First-principles data

Al3Ir (space group P6_3/mmc, hexagonal) was studied in r2SCAN, where its rms displacement along one axis at 0 K (Ir) equals 0.029 Å and its rms displacement along one axis at 0 K (Al) equals 0.051 Å.

Bi3FeO6 (space group Cmc21) was studied in r2SCAN+U, where its bulk modulus equals 50 GPa.

Within r2SCAN, Cr2MnSe2S2 (space group F-43m, cubic) is found to have a highest phonon frequency of 350 cm-1, a mean phonon frequency of 209 cm-1, a Debye temperature of the mean phonon frequency of 400 K, a widest phonon gap of 10 cm-1, a zero point energy of 38.8 meV/atom and an isochoric specific heat at 298 K of 0.417 J/(g K).

Within r2SCAN+rVV10, Mg2SrAs2 (space group P-3m1, trigonal) (at T = 600 K) is found to have a lattice thermal conductivity of 4.0 W/(m K), an isotopically pure lattice thermal conductivity of 4.0 W/(m K), a lattice thermal conductivity in 100 nm grains of 3.1 W/(m K), a lattice thermal diffusivity of 2.5 mm²/s, an isochoric heat capacity of 1.64 MJ/(m³ K) and a heat capacity weighted anharmonic linewidth percent of frequency of 2.1.

Within r2SCAN, Sr4Ru2O9 (space group P321) is found to have a computed least direct gap of 1.48 eV.

Within r2SCAN+rVV10, HgH2F14As2 (space group P-1, triclinic) is found to have a volume of 12.5 Å³/atom. In experiments on it, the volume is 13.33 Å³/atom (150 K, diffraction).

Ti2In2N (space group R-3m) was studied in r2SCAN, where its highest mode slope equals 5.7 cm-1/GPa, its highest mode Gruneisen parameter equals 1.12 and its bulk modulus equals 110 GPa.

Cr3YBa2O7 (space group Pmmm, orthorhombic) was studied in r2SCAN+U, where its vibrational free energy (50 K) equals 56 meV/atom, its vibrational free energy (100 K) equals 54 meV/atom, its vibrational free energy (200 K) equals 44 meV/atom, its vibrational free energy (298 K) equals 25 meV/atom, its vibrational free energy (600 K) equals -71 meV/atom and its vibrational free energy (1000 K) equals -254 meV/atom.

Within r2SCAN, Sr2YbNbO6 (space group P21/c) (at 600 K) is found to have a median free path (heat carriers) of 11 nm, a median speed (heat carriers) of 2.8 km/s and a median lifetime (heat carriers) of 3.5 ps.

TiS (space group P-6m2, hexagonal) was studied in r2SCAN (remark: may be too low, without LO-TO splitting), where its highest phonon frequency equals 394 cm-1.

Ag2BaSiSe2S2 (space group C2, monoclinic) was studied in r2SCAN+rVV10 and r2SCAN (remark: signs depend on the cell's orientation), where its piezoelectric strain coefficient (d14) equals -1.5 pC/N, its piezoelectric strain coefficient (d16) equals 0.9 pC/N, its piezoelectric strain coefficient (d21) equals 2.4 pC/N, its piezoelectric strain coefficient (d22) equals 0.8 pC/N, its piezoelectric strain coefficient (d23) equals -5.1 pC/N and its piezoelectric strain coefficient (d25) equals -7.4 pC/N.

Within r2SCAN, CdBi2PbO6 (space group R3, rhombohedral) (at T = 300 K) is found to have a lattice thermal conductivity within one 100 nm grain (a) of 2.2 W/(m K), a lattice thermal conductivity within one 100 nm grain (b) of 2.2 W/(m K) and a lattice thermal conductivity within one 100 nm grain (c) of 1.9 W/(m K).

Within r2SCAN, DyLiP4O12 (space group C2/c, monoclinic) (remark: without LO-TO splitting) is found to have a highest zone-center phonon frequency of 1325 cm-1.

AlCl3 (space group C2/m, monoclinic) (at T = 600 K) was studied in r2SCAN+rVV10, where its frequency below which heat is carried (50%) equals 64 cm-1 and its frequency below which heat is carried (90%) equals 181 cm-1.

LiMnO2 (space group Pmmn) was studied in r2SCAN+U, where its rms displacement along one axis at 0 K (Li) equals 0.094 Å, its rms displacement along one axis at 0 K (Mn) equals 0.038 Å and its rms displacement along one axis at 0 K (O) equals 0.056 Å.

ZnCaAs (space group C2/m, monoclinic) was studied in HSE06 + spin-orbit coupling, where its undoped Seebeck coefficient with scattering by density of states (600 K) equals -147 μV/K and its undoped Seebeck coefficient with scattering by density of states (900 K) equals -17 μV/K.

Within r2SCAN, Zn3TeS2 (space group Cc) is found to have a strongest Raman line of 165 cm-1, a strongest Raman line percent of area of 31, a strongest Raman line efficiency of 190 ×10⁻⁹ per cm per sr, a total Raman efficiency of 610 ×10⁻⁹ per cm per sr and a mean electronic permittivity of 6.35.

szmikite (MnSO4·H2O) was studied in r2SCAN+U, where its isochoric specific heat at 298 K equals 0.768 J/(g K).

Holes in 2H-MoTe2 (space group P63/mmc) was studied in HSE06 + spin-orbit coupling, where its Seebeck coefficient at 300 K (doping 1e+18 per cm³) equals 577 μV/K, its Seebeck coefficient at 300 K (doping 1e+19 per cm³) equals 380 μV/K, its Seebeck coefficient at 300 K (doping 1e+20 per cm³) equals 194 μV/K and its Seebeck coefficient at 300 K (doping 1e+21 per cm³) equals 50 μV/K.

Within r2SCAN+U+rVV10, TiBr2 (space group P-3m1) is found to have an isochoric specific heat at 298 K of 0.345 J/(g K).

Within r2SCAN+U, CoPtIrO6 (space group P-31c) is found to have a vibrational free energy (50 K) of 70 meV/atom, a vibrational free energy (100 K) of 69 meV/atom, a vibrational free energy (200 K) of 61 meV/atom, a vibrational free energy (298 K) of 45 meV/atom, a vibrational free energy (600 K) of -37 meV/atom and a vibrational free energy (1000 K) of -200 meV/atom.

Electrons in C2H6BiN9OS (space group P-1, triclinic) was studied in HSE06 + spin-orbit coupling, where its Seebeck coefficient at 600 K (doping 1e+18 per cm³) equals -719 μV/K, its Seebeck coefficient at 600 K (doping 1e+19 per cm³) equals -520 μV/K, its Seebeck coefficient at 600 K (doping 1e+20 per cm³) equals -321 μV/K and its Seebeck coefficient at 600 K (doping 1e+21 per cm³) equals -111 μV/K.

GaAl4Sb5 (space group Imm2) was studied in HSE06, where its electronic permittivity equals 10.5, its refractive index equals 3.25, its birefringence equals 0.014, its reflectance below the gap equals 0.280 and its electronic polarisability equals 52.7 Å³ per formula unit.

Zr2TiNi4Sb4 (space group I-42m) was studied in HSE06 + spin-orbit coupling, where its undoped conductivity over relaxation time (600 K) equals 0.012 ×10¹⁸ per Ω m s and its undoped conductivity over relaxation time (900 K) equals 0.20 ×10¹⁸ per Ω m s.